{"compound": "Al₄NiCr₃", "space_group": "P4/mmm, no. 123", "method": "WC", "density of states within about 0.2 eV of the Fermi energy [states/eV per atom]": 0.576, "spin polarisation of the electronic states near the Fermi level [%]": -28.73, "max. atomic spin moment m_s [Bohr magnetons]": 2.546}
{"compound": "Cu₄AgU", "space_group": "F4̄3m, no. 216", "method": "PET-OMat-S (machine-learned potential)", "remark": "not the ground state", "volume [Å³/atom]": 15.2}
{"compound": "Mo5Ge3", "space_group": "I4/mcm", "system": "+1.5% uniaxial strain along [001], other dimensions held", "method": "r2SCAN meta-GGA", "average nearest-neighbor distance [Å]": 2.568, "shortest Ge–X distance (X in the first shell) [Å]": 2.516, "longest Ge bond length in the first coordination shell [Å]": 2.854}
{"compound": "FeCo₄", "space_group": "R3̄m, no. 166", "method": "EAM (force field)", "volume [Å³/atom]": 11.2}
{"compound": "MgGa2SSe3", "space_group": "P1", "system": "+1% uniaxial strain along [001]", "method": "PET-OMAD-S (machine-learned potential)", "volume [Å³/atom]": 24.2}
{"compound": "Cu3In2Ge", "space_group": "Amm2", "method": "r2SCAN meta-GGA", "density of states within about 0.2 eV of the Fermi energy [states/eV per atom]": 0.343}
{"compound": "VOF2", "space_group": "Imm2", "system": "spins up-down-up-down", "method": "rev-vdW-DF2", "max. atomic spin moment m_s [Bohr magnetons]": 1.026, "energy with respect to the calculation started from parallel spins [meV per V atom]": -0.524}
{"compound": "Zn₃Hg₂Se₄Te", "space_group": "Imm2, no. 44", "method": "Stillinger-Weber (force field)", "remark": "without LO-TO splitting", "highest Γ-point phonon frequency [cm^-1]": 323}
{"compound": "ZnSiP2", "space_group": "Pna21", "system": "+1.5% uniaxial strain along [100]", "method": "MACE-MPA-0 (machine-learned potential)", "volume [Å³/atom]": 19.8}
{"compound": "delafossite LaCuO2", "space_group": "R-3m", "method": "HSE06 hybrid DFT", "unit-cell edge length a [Å]": 3.835, "c [Å]": 17.04, "ρ_calc [g/cm³]": 5.383, "average nearest-neighbor distance [Å]": 1.967, "shortest La–X distance (X in the first shell) [Å]": 2.442, "longest La bond length in the first coordination shell [Å]": 2.442, "experiment": "a = 3.83, c = 17.1 Å (diffraction)"}
{"compound": "MgLi2SiS4", "space_group": "I-42m", "method": "DFT (PBEsol)", "volume [Å³/atom]": 19.7}
{"compound": "NaZn2AlSe4", "space_group": "P1", "method": "PET-OMAD-S (machine-learned potential)", "volume [Å³/atom]": 24.2}
{"compound": "Ni6AgAu", "space_group": "P4/mmm", "system": "no spin", "method": "WC", "remark": "doubtful: it includes the strain energy of another functional's geometry", "relative energy E_rel (FM-initialized state taken as zero) [meV per Ni atom]": 36.31}
{"compound": "C38-type AlMnGe", "system": "(001) in-plane biaxial strain of -1.5%", "method": "DFT (PBEsol)", "unit-cell edge length a [Å]": 3.790, "c [Å]": 5.881, "ρ_calc [g/cm³]": 6.075, "average nearest-neighbor distance [Å]": 2.502, "shortest Al–X distance (X in the first shell) [Å]": 2.519, "longest Al bond length in the first coordination shell [Å]": 2.683, "experiment": "unstrained AlMnGe (P4/nmm): a = 3.914, c = 5.933 Å (diffraction); unstrained AlMnGe (tetragonal, P4/nmm): density = 5.65 g/cm³"}
{"compound": "NaIrS2", "space_group": "P-3m1", "method": "HISS", "calculated E_g [eV]": 2.88}
{"compound": "Sn₃ZrS₅Te₃", "space_group": "P3m1, no. 156", "method": "DFT-LDA", "density of states within about 0.4 eV of the Fermi energy [states/eV per atom]": 0.283}